Computed values

With PBE, we obtain for Zr$_{4}$LiAlC$_{2}$ (P$\bar{6}$m2) an E$_{f}$ of -0.54 eV atom⁻¹.
With rSCAN, we obtain for MnAu (C2/m) (-1% biaxial strain in the (100) plane) a density of states N(E) averaged over approximately E$_{F}$ ± 0.4 eV of 0.493 states/eV per atom and a largest atomic spin magnetic moment of 3.968 Bohr magnetons. In experiments on unstrained MnAu (distorted CsCl type, P4/mmm), the ordered moment is 3.5 μB (for Mn).
Calculations on Ca2ZrPbO6 (P4/mmm) with MACE-MPA-0 (machine-learned potential) yield an average volume per atom of 14.8 Å^3/atom.
With PBE, we obtain for Pr$_{2}$Cu$_{9}$Mn$_{3}$As$_{7}$ (Pm) an E$_{f}$ of -0.32 eV atom⁻¹.
With PBE, we obtain for MgMn6Ga2Sn4 (P6/mmm) an average volume per atom of 16.8 Å^3/atom.
Calculations on GaAlSb2 (Pmn21) with PBE yield a directionally averaged hole effective mass (harmonic mean) of 0.077 m₀.
With PET-MAD-S 1.6 (machine-learned potential), we obtain for ScGaAl2N4 (P3m1) a bulk modulus of 181 GPa.
Calculations on InB$_{2}$N$_{2}$P (P3m1) with PET-OMAD-S (machine-learned potential) (remark: without LO-TO splitting) yield a maximum zone-center phonon frequency (no LO-TO splitting) of 964 cm^-1.
With PBEsol, we obtain for Cu$_{2}$TlSe$_{2}$ (I4/mmm) an average volume per atom of 20.2 Å^3/atom.
Calculations on CrAuO$_{2}$ (R$\bar{3}$m) (at 10 gigapascals) with PBE0 yield a largest atomic spin magnetic moment of 2.426 Bohr magnetons.
Calculations on Mg$_{2}$ZnO$_{3}$ (P$\bar{3}$m1) (ε_[0001] = +1%, uniaxial) with PBE yield a lattice parameter a of 3.022 Å, a cell length c of 7.469 Å, a volumetric mass density of 4.553 g/cm^3, a nearest-neighbor distance averaged over all atoms of 2.132 Å, a distance from magnesium to the closest atom in its first coordination shell of 2.120 Å and a longest Mg bond length in the first coordination shell of 2.138 Å.
Calculations on potassium tetrafluoropalladate(II) (P4/mmm) with HSE06@PBE yield a calculated energy gap of 3.28 eV.
Calculations on NiWO4 (P2/c) (+2% uniaxial strain along [100]) with r²SCAN (remark: not the ground state) yield a calculated energy gap of 1.74 eV. As measured, unstrained NiWO4 (monoclinic wolframite, P2/c) has a band gap of 3.0 eV (powder, 300 K, optical absorption).
Calculations on a 2D sheet of HfSnS$_{2}$Se$_{2}$ (ε$_{biax}$ = -1.5% in plane) with PBEsol yield a calculated energy gap of 0.00 eV.
With r²SCAN, we obtain for CsCl-type RhIn a volumetric mass density of 10.94 g/cm^3, a nearest-neighbor distance averaged over all atoms of 2.779 Å, a lattice parameter a of 3.209 Å and an In-site bond length averaged over the 8 nearest neighbours of 2.779 Å. Measurements on it find a = 3.2 Å (CsCl type (B2)).
With PW91, we obtain for Pd$_{4}$Ni$_{3}$ (R$\bar{3}$m) ((11$\bar{2}$0)-layered antiferromagnetic order) a largest atomic spin magnetic moment of 0.754 Bohr magnetons.
With WC, we obtain for delta-tungsten mononitride (-1% isotropic strain within the (0001) plane) a density of states N(E) averaged over approximately E$_{F}$ ± 0.2 eV of 0.478 states/eV per atom, a Fermi-surface average of v$_{F}$ of 7.553 10⁵ m/s, an E$_{strain}$ of 4.548 meV per atom and an avg. in-plane stress (+ = tension) of -7.200 GPa.
Calculations on GaAlN2 (Pmn21) (+1.5% biaxial strain in the (100) plane) with GLLB-SC yield a CBM effective mass of 0.26 m₀.
Calculations on PbSi$_{4}$C$_{5}$ (R3m) with SevenNet-l3i5 (machine-learned potential) yield a second-order elastic constant C$_{44}$ of 83.86 GPa.
With PET-OMat-S (machine-learned potential), we obtain for ZrSiCSn (Pmm2) (remark: without LO-TO splitting) a maximum zone-center phonon frequency (no LO-TO splitting) of 783 cm^-1.
Calculations on TaSi$_{2}$CGe$_{2}$ (P3m1) with PBE yield a volumetric mass density of 6.029 g/cm^3, a nearest-neighbor distance averaged over all atoms of 2.183 Å, a lattice parameter a of 3.544 Å, a cell length c of 19.97 Å and an average distance from the Ta site to its first coordination shell of 2.079 Å.
Calculations on SnGe3O8 (Immm) (+2.4% uniaxial strain along [010], other dimensions held) with HSE06@PBE yield a calculated direct band gap of 2.723 eV.
With PBE+D3(BJ), we obtain for 2H-WSSe a calculated direct band gap of 1.719 eV. Experiment gives WSSe (alloy, P63/mmc) an optical gap of 1.77 eV (1 layer, micro-photoluminescence peak).
Calculations on a 2D sheet of Mn$_{2}$S$_{2}$Se (at the lattice parameters of Ti$_{2}$S$_{2}$Se) with PBE yield a density of states N(E) averaged over approximately E$_{F}$ ± 0.2 eV of 0.474 states/eV per atom and a largest atomic spin magnetic moment of 3.753 Bohr magnetons.
With BLYP, we obtain for BaAl$_{4}$ (I4/mmm) (ε_[001] = -0.75%, uniaxial) a density of states N(E) averaged over approximately E$_{F}$ ± 0.2 eV of 0.295 states/eV per atom, an E$_{strain}$ of 0.361 meV per atom and a longitudinal stress in uniaxial tension (+) or compression (−) of -0.589 GPa.
With PBEsol, we obtain for IrPtNi$_{6}$Si$_{8}$ (Pm) a volumetric mass density of 7.977 g/cm^3, a nearest-neighbor distance averaged over all atoms of 2.294 Å, a lattice parameter a of 5.194 Å, a b-axis lattice constant of 3.390 Å, a cell length c of 11.40 Å and an interaxial angle β in the conventional cell of 90.14 deg.
Calculations on Sn$_{2}$Si (P3m1) with PBE yield an average volume per atom of 30.7 Å^3/atom.
With r²SCAN, we obtain for InGa$_{2}$Sb$_{3}$ (P3m1) (at 1.5 gigapascals) an average volume per atom of 30.1 Å^3/atom.
Calculations on ordered Hf$_{0.5}$Ti$_{0.5}$N (Pmmn) with MACE-MPA-0 (machine-learned potential) yield a bulk modulus of 274 GPa.
Calculations on PbGe$_{3}$ (P3m1) with PBE+D3(BJ) yield a frequency of the lowest Γ-point optical mode (negative values denote imaginary frequencies) of 30.41 cm^-1.
Calculations on ordered In$_{1.5}$Ga$_{1.5}$N$_{2}$As (Cm) with PET-OMat-S (machine-learned potential) (remark: without LO-TO splitting) yield a maximum zone-center phonon frequency (no LO-TO splitting) of 561 cm^-1.
With PBEsol, we obtain for FePdPtNi (Pmmm) a density of states N(E) averaged over approximately E$_{F}$ ± 0.2 eV of 0.856 states/eV per atom, a Fermi-surface average of v$_{F}$ of 3.145 10⁵ m/s, a spin polarization P close to the Fermi level of -54.09 % and a largest atomic spin magnetic moment of 3.092 Bohr magnetons.